We ran optB88-vdW on TaNb6Pd (Pm-3) and found that its average DOS within approximately ±0.2 eV of the Fermi level is 1.450 states/eV per atom. When Ca2Pd3Cu (R-3m, no. 166) is calculated with LDA, the average DOS within approximately ±0.2 eV of the Fermi level is 0.412 states/eV per atom. We ran r2SCAN on BaNiZn (P-6m2, no. 187) and found that its mean atomic volume is 25 A^3/atom. In the lab, Li3Bi (Fm-3m) shows a formation enthalpy of -230 kJ/mol (298 K, thermochemical tables). When cubic lithium bismuthide (Fm-3m, no. 225) is calculated with WC (remark: doubtful: it includes the strain energy of another functional's geometry), the E_form is -0.6 eV atom⁻¹. We ran HSE06 on Al3B2As5 (I-4m2, no. 119) and found that its calculated E_gap is 1.3 eV. We ran HSE06 on mercury(II) molybdate (HgMoO4) (C2/c, no. 15) ((100)-plane biaxial strain: +2.4%) and found that its calculated minimum vertical band gap is 3.931 eV. When Tl2Na2TiTe4 (C222) is calculated with HSE06, the density is 4.327 g cm⁻³, the average nearest-neighbor distance is 2.878 Å, the unit cell dimension a is 7.078 Å, the b-axis lattice constant is 14.62 Å, the c-axis length is 7.513 Å and the Tl-site bond length averaged over the 14 nearest neighbours is 4.144 Å. When ZnLaSn (P4/nmm, no. 129) is calculated with MACE-MPA-0 (machine-learned potential), the lowest zone-center optical phonon frequency (negative if imaginary) is 55.71 cm^-1. When PdNiGaAl (P4mm, no. 99) is calculated with SCAN, the average DOS within approximately ±0.2 eV of the Fermi level is 0.347 states/eV per atom and the average v_F is 8.003 10⁵ m/s. When KVOBr3Cl (P1, no. 1) is calculated with DD-PBE0+SOC, the calculated minimum vertical band gap is 2.458 eV. We ran mBEEF on VCo3Al2 (P4/mmm) (on the lattice of ZrCo3Al2) and found that its average DOS within approximately ±0.2 eV of the Fermi level is 0.512 states/eV per atom, its spin polarization ratio near the Fermi energy is 56.91 % and its maximum local spin moment is 1.282 μ_B. We ran HSE06 on CsLiMnTe2 (I-4m2, no. 119) ((001)-plane biaxial strain: +1.6%) (remark: not the ground state) and found that its unit cell dimension a is 4.689 Å, its c-axis length is 15.53 Å, its density is 4.377 g cm⁻³, its average nearest-neighbor distance is 3.057 Å, its shortest bond length from Cs to its first coordination sphere is 4.058 Å and its largest Cs–ligand distance in the first coordination shell is 4.058 Å. When ordered MgS0.5Se0.5 (P3m1, no. 156) is calculated with r2SCAN, the density is 2.725 g cm⁻³, the average nearest-neighbor distance is 2.480 Å, the unit cell dimension a is 4.116 Å, the c-axis length is 6.630 Å and the shortest distance between magnesium and a neighbouring atom is 2.450 Å. When CsRbAlInO4 (P2/m, no. 10) is calculated with PBEsol (remark: doubtful), the orientationally averaged effective hole mass (harmonic average) is 1.235 m_0. We ran MACE-MPA-0 (machine-learned potential) on RuCoAl (Cmcm) (remark: without LO-TO splitting) and found that its maximum zone-center phonon frequency (no LO-TO splitting) is 360 cm^-1. When Ca2AgAs (Fm-3m, no. 225) is calculated with HSE06 (remark: doubtful: the k-points may have missed a band edge, or a crossing of bands), the calculated E_gap is 0.3 eV.